formula  symmetry  case  experimental value  theory  remark  result
titanium monoselenide  P63/mmc  uniaxial [0001] strain of +0.5%  unstrained TiSe (P63/mmc): volume 17.06 Å³/atom (diffraction)  rMS-RPBEl  -  cell volume per atom 17.2 Å³/atom
GaAgMg2Ba  I4mm  -  -  AM05  doubtful: it relaxed to a cell whose proportions differ from the given one's by over 8%  formation energy from the elements -0.23 eV/atom
AlSc2Ga2N5  R-3m  -  -  DFT (PBEsol)  -  static dielectric constant κ 47.3
In2CdNi9  P-3m1  fixed Pt9CdIn2 cell  -  DFT (PBEsol)  without LO-TO splitting  highest optical phonon frequency at Γ 140 1/cm
Sn4Fe  I4/mmm  -  -  optB86b-vdW  -  DOS near EF (about ±0.4 eV) 0.618 states/eV per atom
1T-hafnium diselenide  -  +3.6% [1-100]/[11-20] shear strain  unstrained HfSe2 (1T octahedral layered, P-3m1): band gap 1.13 eV  HSE06+D3(BJ)  -  calculated energy band gap 0.97 eV
cadmium cyanamide  R-3m  uniaxial [1-100] strain of +1.5%  -  DFT (PBEsol)  -  average transverse strain -0.421 %
ZrCaN2  R-3m  under an applied pressure of 4 GPa  -  WC  -  cell volume per atom 12.8 Å³/atom
Rh5Pt  P-62m  -  -  HSE06 hybrid DFT  -  DOS near EF (about ±0.2 eV) 1.591 states/eV per atom
Al2ZrZn3Ir6  Immm  -1.5% isotropic strain within the (100) plane  -  r2SCAN meta-GGA  -  cell volume per atom 13.9 Å³/atom
SnPbK2Sb2  P3m1  -  -  DFT (PBEsol)  -  K0 22 GPa
rhombohedral BaTiO3  R3m  at 5 GPa  -  r2SCAN meta-GGA  doubtful: two programs disagree under PBEsol  longest center-to-vertex distance in the Ti coordination polyhedron 2.060 Å
NaCl-type magnesium selenide  -  -  refractive index 2.48 (halite type, at 589 nm)  HSE06+BSE  -  n at 589 nm including e–h interaction 2.781
Ti3Zn2Sn  P4/mmm  -  -  DFT (PBEsol)  -  elastic modulus C33 156.2 GPa; elastic modulus C44 77.64 GPa; ν (Hill average) 0.319; polycrystalline longitudinal sound velocity 5.200 km/s; polycrystalline shear wave velocity 2.680 km/s; ΘD (elastic) 353.5 K
C  Fd-3m  -  highest zone-centre phonon 1332.3 cm⁻¹ (diamond, triply degenerate, only first-order mode, Raman)  DFT (PBEsol)  without LO-TO splitting  highest optical phonon frequency at Γ 1309 1/cm
Ag3Na3SbAs  R3m  -  -  GW (G0W0@r2SCAN)  -  calculated energy band gap 0.62 eV
WMo2Nb3B6  C2  -  -  DFT (PBEsol)  -  formation energy from the elements -0.70 eV/atom
InKCl2  R-3m  -  -  mTASK  doubtful  electron effective mass 0.84 m0
ZrAuIn  F-43m  -  -  r2SCAN meta-GGA  -  cell volume per atom 22.6 Å³/atom
PbRuTaLi  F-43m  -  -  HSE06 hybrid DFT  -  calculated energy band gap 1.41 eV
CdAgCl3  C2/m  -  -  DFT (PBEsol)  -  calculated energy band gap 1.82 eV
MnTi3Ta2  R-3m  -  -  SevenNet-l3i5 (machine-learned potential)  without LO-TO splitting  highest optical phonon frequency at Γ 311 1/cm
In4Al4PAs7  R3m  -  -  r2SCAN meta-GGA  -  softest optical mode frequency at q = 0 (negative if unstable) 27.69 1/cm
RuCrTa2  Fm-3m  -  -  r2SCAN meta-GGA  -  DOS near EF (about ±0.2 eV) 0.250 states/eV per atom; Fermi-surface average of vF 4.845 10⁵ m/s; Hill shear modulus 112.3 GPa; Young's modulus E in the Hill approximation 294.4 GPa; elastic modulus C11 488.2 GPa; elastic modulus C12 145.3 GPa
Ta2Zr2SiGe  Imma  -1% isotropic strain within the (001) plane  -  PET-OMAD-S (machine-learned potential)  -  softest optical mode frequency at q = 0 (negative if unstable) 53.78 1/cm
MgHfPtZn  F-43m  -  -  LAK  -  cell volume per atom 17.3 Å³/atom
Hg5ZnS2Te4  P3m1  -  -  r2SCAN meta-GGA  -  softest optical mode frequency at q = 0 (negative if unstable) 12.25 1/cm
Bi4PtPd3Gd4  P-43m  -  -  HSE06 hybrid DFT  -  magnetic moment per atom 2.33 μ_B/atom
Cu4TiAgPt4  Pmmm  -  -  MACE-MPA-0 (machine-learned potential)  -  polycrystalline shear wave velocity 2.107 km/s; ΘD (elastic) 289.2 K
Zr3Mg2SrN6  C2/m  -  -  r2SCAN meta-GGA  doubtful  electron effective mass 0.36 m0
AgRh3  Cmmm  -  -  HSE06 hybrid DFT  -  DOS near EF (about ±0.2 eV) 0.902 states/eV per atom; Fermi-surface average of vF 4.802 10⁵ m/s
In3Al2As5  R3m  at 4 GPa  -  HSE06 hybrid DFT  -  cell volume per atom 24.8 Å³/atom